Formula  Symmetry  Functional  Result  observed
IrEuP  P2_13  r2SCAN  site moments (Eu) 6.72 μB; site moments (Ir) -0.05 μB  -
Sc6FeCo  I4/mmm  r2SCAN  magnetisation 0.22 T; spin polarisation at Fermi level 67 %  -
Zn4Co  I4/mmm  r2SCAN  permittivity at 633 nm (ε1) -4.5; permittivity at 633 nm (ε2) 23  -
TaScB4  P6/mmm  r2SCAN  interband ε2 (0.5 eV) 17; interband ε2 (0.75 eV) 25; interband ε2 (1 eV) 31; interband ε2 (1.25 eV) 29; interband ε2 (1.5 eV) 26; interband ε2 (2 eV) 22  -
Rh4MgY  F-43m  r2SCAN  states at the Fermi level per eV per atom of its element (Y 4d) 0.28; states at the Fermi level per eV per atom of its element (Rh 4d) 0.81  -
PuSrBaN3  C2/c  r2SCAN  nearest neighbours (Pu–N) 2.13 Å; nearest neighbours (Sr–N) 2.51 Å; nearest neighbours (Ba–N) 3.04 Å  -
Co9WV2  R3m  r2SCAN  nearest neighbours (Co–Co) 2.44 Å; nearest neighbours (V–Co) 2.45 Å; nearest neighbours (W–Co) 2.48 Å  -
MnCoBr4  C2/m  r2SCAN+U+rVV10  mean spins with what they induce (Co) 3 μB; mean spins with what they induce (Mn) 5 μB  -
Pt2AgZn  R-3m  r2SCAN  energy of formation -0.30 eV/atom  -
Ni2CuSrF8  Cmmm  r2SCAN+U  field gradient Vzz (Sr) -7.29 ×10²¹ V/m²; field gradient's asymmetry (Sr) 0.84; quadrupole coupling size (Sr) 53.8 MHz; highest NQR line (Sr) 8.43 MHz; field gradient Vzz (Cu) -26.8 ×10²¹ V/m²; field gradient's asymmetry (Cu) 0.09  -
BaAgSb  I41md  r2SCAN+rVV10  energy of formation -0.88 eV/atom  -
Ca2(C2O4)Cl2·2H2O  C2/m  r2SCAN shifted to the HSE06 gap  refractive index at 589 nm (perpendicular to the ab plane) 1.61; refractive index at 589 nm (along b) 1.67; refractive index at 589 nm (along a) 1.78  refractive index = 1.645 (at 589 nm, middle principal value, optical mineralogy)